First-principles data

vanadium ruthenium cobalt silicide V3RuCo2Si3 (space group Imm2, orthorhombic) by GGA-PBEsol → calculated band gap 0.00 eV
zinc-blende CdSe(110) surface (space group F-43m, cubic), 6.6-Å-thick slab by GGA-PBE → calculated band gap 1.43 eV; vs lab value: bulk CdSe (sphalerite, F-43m): band gap = 1.7 eV (300 K, direct)
zincite (OZn), (10-10) surface plane, 11.2-Å-thick slab by HSEsol (remark: doubtful: differences from other cells or methods may come from unequal k-meshes, smearings or other settings) → calculated band gap 2.42 eV; vs lab value: bulk OZn (P63mc): band gap = 3.35 eV (300 K)
NiSeTe(11-20) surface (space group P3m1, trigonal), 3.7-Å-thick slab by WC (remark: doubtful: the gap is so narrow that the bands may be crossed or inverted) → calculated band gap 0.05 eV
hafnium oxide HfO2 (space group Pca21, orthorhombic), (010) surface plane, 15.2-Å-thick slab by GGA-PBE → calculated band gap 3.57 eV; vs lab value: bulk HfO2 (phase not stated): band gap = 5.78 eV
Ge2SeTe (space group Cm, monoclinic) by LDA → calculated band gap 0.41 eV
magnesium tin arsenide MgSnAs2, (11-20) thin film, roughly 9 angstroms thick, using the ordered phase's crystallographic axes, outermost arsenic atoms replaced by antimony by HSE06 → calculated band gap 0.93 eV
CSi5(100) surface (space group I-4m2, tetragonal), slab thickness 5.3 Å, H-passivated by PBE+D3 → calculated band gap 0.37 eV
indium aluminum oxide InAlO3 (space group R3c, rhombohedral) by HSE03 → calculated band gap 3.59 eV
MoSTe (space group Cm, monoclinic), two-dimensional (2D) nanosheet, 1L by LDA → calculated band gap 1.34 eV
monoclinic GaInO3(100) surface (space group C2/m, monoclinic), 12.7-Å-thick slab by HSE06@PBE (remark: doubtful: the step to a band edge, which was taken from another method's bands, may not hold here) → calculated band gap 3.39 eV; vs lab value: bulk GaInO3 (β-Ga2O3 type, C2/m): band gap = 3.3 eV (approximate)
scandium indium aluminum nitride ScIn2Al3N6 (space group P31m, trigonal), (10-10) surface plane, 4.9-Å-thick slab by GGA-PBEsol → calculated band gap 1.04 eV
GeSSb2Te3 (space group R3m, rhombohedral) by HSE06 (remark: doubtful: the gap is so narrow that the bands may be crossed or inverted) → calculated band gap 0.05 eV
GeSi3Sn2(100) surface (space group Imm2, orthorhombic), slab thickness 8.2 Å, H-passivated by HSE06@PBE → calculated band gap 1.51 eV
In3PAs2 (space group Imm2), (100) surface, 8.5 Å film by HSE06 → calculated band gap 1.72 eV; vs lab value: bulk In3PAs2 (alloy, F-43m): band gap = 0.7 eV (0 K, transmission edge and photoluminescence)
aluminum sulfide Al2S3 (space group R-3c, rhombohedral), (0001) surface plane, 8.2-Å-thick slab by LDA → calculated band gap 2.29 eV; vs lab value: bulk Al2S3 (P61): band gap = 4.1 eV